Simulation summary

Task: estimate the r²SCAN+rVV10 result for CsAlCl4 (space group I4_1/a, #88).
Answer: formation energy -2.1 eV atom⁻¹

Task: estimate the HSE06 hybrid DFT result for Sr2Ca2SnS5 (space group C2, #5).
Answer: calculated E_g (direct) 2.68 eV

Task: estimate the r²SCAN, averaged at 300 K result for bromargyrite (AgBr).
Answer: average hole effective mass 0.65 m0
In experiments on it, the hole mass is 1.71 m_e (single crystal, polaron mass; one of two values from band anisotropy, cyclotron resonance).

Task: estimate the r2SCAN meta-GGA result for SrAuAl (space group Pnma, #62).
Answer: logarithmic moment ω_log of the Eliashberg spectral function at the r2SCAN level 10.7 meV and λ⟨ω²⟩ 90 meV²

Q: What does r2SCAN meta-GGA give for Ac2Hf3O9 (space group Imm2, #44)?
A: The formation energy is -3.7 eV atom⁻¹.

Q: What does HSE06 hybrid DFT give for RbHgScTe3 (space group Cmcm, #63)?
A: The calculated E_g (direct) is 1.47 eV.

Q: What does r²SCAN, from the optical spectrum give for CaMgAg2 (space group Fm-3m, #225)?
A: The ω_p,intra is 6.57 eV.

Q: What does r2SCAN meta-GGA give for Li4Ba3SrF12 (space group Im-3m)?
A: The calculated E_gap is 7.5 eV.

Q: What does r²SCAN+rVV10 give for Zr4P3Te2 (space group P-3m1, #164)?
A: The formation energy is -1.4 eV atom⁻¹.

Task: estimate the r²SCAN+rVV10 result for α-HfNI.
Answer: formation energy -1.7 eV atom⁻¹

Task: estimate the the Bethe-Salpeter equation (on r²SCAN's bands) result for Cs2ZnOs(CN)6 (space group Fm-3m).
Answer: total oscillator strength of the lowest bright exciton 2.53 per nm³, first bright exciton's oscillator strength in its most strongly absorbed polarisation 2.5 per nm³, S_1 exciton binding energy (BSE) 1.790 eV, splitting between the lowest singlet and the lowest bright exciton 463 meV and energy difference ΔE between the first non-dark singlet state and the lowest singlet state 463 meV

Q: What does HSE06 hybrid DFT give for MgTa2O6 (space group P42/mnm)?
A: The calculated E_gap is 4.5 eV.
As measured, it has an optical gap of 4.28 eV (at an unstated temperature, from the absorption edge in transmission, on a single crystal).

Q: What does r2SCAN meta-GGA give for CsCuF4 (space group I4/mcm, #140)?
A: The net spin moment is 0.0 μB/atom.

Task: estimate the r²SCAN+rVV10 result for CsSrI3 (space group Pnma, #62).
Answer: net spin moment 0.0 μB/atom

Task: estimate the DD-r²SCANH with spin-orbit coupling result for Cs2SiSbP (space group P-1, #2).
Answer: excess of the smallest direct bandgap over the fundamental bandgap at the DD-r2SCANH level 0.31 eV

Task: estimate the r2SCAN meta-GGA result for CaZn3O4 (space group I-42m, #121).
Answer: conduction-band effective mass 0.30 m0

Q: What does G0W0 with spin-orbit coupling give for Ra2WO5 (space group Pna21)?
A: The calculated E_gap is 4.8 eV.

Task: estimate the r2SCAN meta-GGA result for NaPS2 (space group C2/c).
Answer: calculated E_g (direct) 1.85 eV

Q: What does r2SCAN meta-GGA give for TaBO4 (space group I4_1/a, #88)?
A: The ε_∞ is 5.30, the min ω_opt(Γ) is 165 1/cm and the highest Γ-point phonon frequency including LO–TO splitting is 1050 1/cm.

Task: estimate the r²SCAN+rVV10 result for AlCrO3 (space group R-3, #148).
Answer: electron effective mass for density of states calculations 16.42 m0, smallest principal value of the conduction-band effective mass tensor 3.94 m0, effective electron mass m_n* in the direction of largest mass 8.23 m0, energy separation to the next conduction band at the CBM 0.14 eV, density of states effective mass of holes m_dh 23.80 m0 and minimum eigenvalue of the hole effective-mass tensor 12.65 m0

Q: What does r2SCAN meta-GGA give for AgPbO2 (space group C2/m, #12)?
A: The atomic volume is 18 A^3/atom.

Q: What does DFT (PBEsol) give for CsNaAc2O4 (space group P3m1, #156) (remark: without LO-TO splitting)?
A: The ω_max(Γ) is 401 1/cm.

Task: estimate the the Bethe-Salpeter equation (on r²SCAN's bands) result for Rb2LiVO4 (space group Cc, #9) (gap: HSE06).
Answer: S_1 exciton binding energy (BSE) 2.749 eV, splitting between the lowest singlet and the lowest bright exciton 356 meV, energy difference ΔE between the first non-dark singlet state and the lowest singlet state 356 meV, total oscillator strength of the lowest bright exciton 0.17 per nm³, first bright exciton's oscillator strength in its most strongly absorbed polarisation 0.5 per nm³ and energy of the lowest singlet exciton relative to the lowest triplet 326.7 meV

Q: What does r2SCAN meta-GGA give for PbTa2Se4 (space group Imm2, #44)?
A: The atomic volume is 25 A^3/atom.

Task: estimate the r2SCAN meta-GGA result for Zr2Be3Si (space group P-6m2, #187).
Answer: ρ 4.70 g/cm^3, ΔE vs. competing phases 44 meV/atom and Fermi-level density of states 0.37 per eV per atom

Q: What does r2SCAN meta-GGA give for Cs3In4Ga5 (space group I-4m2, #119)?
A: The ρ is 5.57 g/cm^3, the ΔE vs. competing phases is 16 meV/atom and the cohesive energy is 2.39 eV atom⁻¹.

Q: What does r2SCAN meta-GGA give for Mg2RuH6 (space group P-3, #147)?
A: The atomic volume is 11 A^3/atom.

Task: estimate the HSE06 hybrid DFT result for Ga2Br3Cl (space group Cm, #8).
Answer: calculated E_gap 3.6 eV

Task: estimate the r²SCAN+U result for Li2NiMnO4 (space group P2/c, #13).
Answer: net spin moment 0.0 μB/atom

Task: estimate the r²SCAN, averaged at 300 K result for reidite-type HfSiO4.
Answer: average hole effective mass 2.29 m0

Task: estimate the r2SCAN meta-GGA result for Sr5Ag2O8 (space group I4/mmm).
Answer: static ε_r 14

Task: estimate the r²SCAN, of the electrons alone, at long wavelengths result for KSnCl3 (space group R3c, #161).
Answer: refractive index anisotropy (Δn) 0.074 and n 1.821